DFT results

Q: What does r²SCAN give for TaHf7N4 in P3m1 (+0.8% biaxial strain in the (0001) plane)?
A: The strain normal to the (0001) plane is -0.433 %.

Q: What does HSE06 give for TaKF6 in R-3m, no. 166?
A: The calculated smallest direct gap is 8.509 eV and the median energy of the optical transitions is 14.64 eV.

Q: What does HSE06+BSE give for Li2TeCl6 in P-31m, no. 162 (uniaxial strain ∥ [1-100]: +4.5%)?
A: The binding energy of the lowest direct exciton is 0.701 eV, the energy of the lowest bright exciton is 2.790 eV and the refractive index at 589 nm with excitons is 2.242.

Task: estimate the r²SCAN result for Ni6NAsBi2 in Fm-3m.
Answer: energy of formation 0.08 eV per atom

Q: What does HSE06 give for Mn2STe in I-42d (remark: not the ground state)?
A: The largest spin moment on one atom is 4.568 μB.

Q: What does HSEsol give for Sn2Pd2Y in P4/nmm, no. 129?
A: The calculated band gap is 0.00 eV.

Q: What does PBEsol give for Ag2SrSiTe3Se in P1, no. 1?
A: The calculated band gap is 0.00 eV.

Task: estimate the PBEsol result for Hf3SSe3Te2 in Cm, no. 8 ((100) plane strained biaxially by +1.6%).
Answer: calculated band gap 0.00 eV

Q: What does CHGNet 0.3.0 (machine-learned potential) give for Pt3V in Pm-3m, no. 221 ((001) plane strained biaxially by +2%)?
A: The volume is 15.2 Å³ per atom.
Measurements on unstrained Pt3V (Pm-3m) find a volume of 14.49 Å³/atom (diffraction).

Q: What does rVV10 give for C12H12Cl4AuN2 in P-1, no. 2 (remark: doubtful: a missing or small moment may come from starting with too little spin, or none)?
A: The calculated band gap is 0.00 eV.

Task: estimate the SevenNet-l3i5 (machine-learned potential) result for ordered Si0.5Ge0.5C in P3m1, no. 156.
Answer: volume 11.3 Å³ per atom

Q: What does HSE06+D3 give for TeSO4 in C2/c, no. 15 (under 8 GPa)?
A: The lattice constant a is 6.982 Å, the lattice constant b is 10.58 Å, the lattice constant c is 5.022 Å, the density is 4.409 g/cm³, the mean distance to the nearest neighbour is 1.674 Å and the shortest distance from S to its first shell of neighbours is 1.443 Å.